## CoNiSi4 in R-3m, no. 166, [0001] axis strained uniaxially by -2.4%
PBE results
volume per atom: 13 A^3/atom

## W3Mo4 in R3m, no. 160, [0001] axis strained uniaxially by -0.75%
PET-OMAD-S (machine-learned potential) results
volume per atom: 15 A^3/atom

## Li2CuClBr2 in P3m1, no. 156
PBE+D3(BJ) results
volume per atom: 18 A^3/atom

## cubic TiO2 in Fm-3m, no. 225
LDA+U results
volume per atom: 9 A^3/atom
experiment: TiO2 (P42/mnm): volume 10.38 Å³/atom (diffraction)

## AlCu2InO4 in P2/m, no. 10
PBE results
volume per atom: 12 A^3/atom

## Na6CTe in P-6m2, no. 187
PET-OMat-S (machine-learned potential) results
volume per atom: 26 A^3/atom

## VNiF in R3m, no. 160, (0001)-plane biaxial strain: -2.25%
PBEsol results
volume per atom: 10 A^3/atom

## CsRbMnHgF6 in I-4m2, no. 119
PBE+U results
remark: doubtful
volume per atom: 18 A^3/atom

## MnCl2 in P-3m1, no. 164
LDA results
remark: not the ground state
volume per atom: 21 A^3/atom

## LaYPt4Ga4 in P4mm, no. 99
r2SCAN results
volume per atom: 19 A^3/atom

## GaB5As6 in Pmm2, no. 25
GFN1-xTB (tight binding) results
volume per atom: 15 A^3/atom

## Ti5C2N3 in R-3m, no. 166
MS2 results
volume per atom: 10 A^3/atom

## AgInS2 in Fdd2, no. 43
SevenNet-l3i5 (machine-learned potential) results
volume per atom: 25 A^3/atom
experiment: AgInS2 (R-3m): volume 19.76 Å³/atom (diffraction)

## La3ScO6 in R-3, -1.5% biaxial strain in the (11-20) plane
PBE results
volume per atom: 16 A^3/atom

## Fe2Pt3Co3 in P4mm, no. 99
EAM (force field) results
volume per atom: 12 A^3/atom

## Ba2PbSnF8 in P4mm, no. 99
SevenNet-l3i5+D3(BJ) (machine-learned potential) results
volume per atom: 18 A^3/atom

## InAlNSb in R3m, no. 160, (0001)-plane biaxial strain: +1%
MACE-MPA-0 (machine-learned potential) results
volume per atom: 22 A^3/atom

## AgLuS2 in R-3m, no. 166
vdW-DF results
volume per atom: 22 A^3/atom

## InGa2AlO6 in R3
MACE-MPA-0 (machine-learned potential) results
volume per atom: 10 A^3/atom

## L12 PtCu3, pressure: 2.5 GPa
PBEsol results
volume per atom: 12 A^3/atom

## MgCu2TiO4 in P-6m2, no. 187
PET-OMat-S (machine-learned potential) results
volume per atom: 12 A^3/atom

## GaAl in Pm-3m, no. 221
SCAN results
volume per atom: 17 A^3/atom

## NaTi4Ni3O12 in Im-3
PBE+U results
volume per atom: 10 A^3/atom

## SbVSe4 in P-6m2, no spin
LDA results
volume per atom: 21 A^3/atom

## BiSb in P4/mmm, no. 123, Pm starting geometry
PET-OMat-S (machine-learned potential) results
volume per atom: 33 A^3/atom

## tetragonal ZrAl3, pressure: 10 GPa
r2SCAN results
volume per atom: 16 A^3/atom
experiment: ZrAl3 (I4/mmm) at ambient pressure: volume 17.28 Å³/atom (diffraction)

## KFeSe2 in C2/c, no. 15
PBEsol results
volume per atom: 26 A^3/atom

## RuPt in P-6m2, no. 187, (11-20)-plane biaxial strain: -1.5%
r2SCAN results
volume per atom: 14 A^3/atom

## B2 RuSi
PET-OMat-S (machine-learned potential) results
volume per atom: 13 A^3/atom

## SnGeS4 in I-4, no. 82
MACE-MPA-0 (machine-learned potential) results
volume per atom: 27 A^3/atom

## Chevrel phase Mo6InS8, (0001)-plane biaxial strain: -1.5%
r2SCAN results
volume per atom: 18 A^3/atom

## Hf2Ti6CN3 in C2/m, no. 12, [100] axis strained uniaxially by -1.5%
PET-MAD-S 1.6 (machine-learned potential) results
volume per atom: 13 A^3/atom